[r²SCAN+U] trigonal PuCd2Cs3Cl9 [P-3m1]: average volume per atom = 31.6 Å³/atom
[DFT-r2SCAN] monoclinic V4Zn4Cs2O15 [C2/c]: average volume per atom = 17.3 Å³/atom; vs lab value: volume 17.19 Å³/atom (273 K, diffraction)
[r²SCAN+rVV10] triclinic CH6Cl3PZn [P1]: average volume per atom = 14.6 Å³/atom
[DFT-r2SCAN] rhombohedral Mg17YLa [R3m]: average volume per atom = 24.3 Å³/atom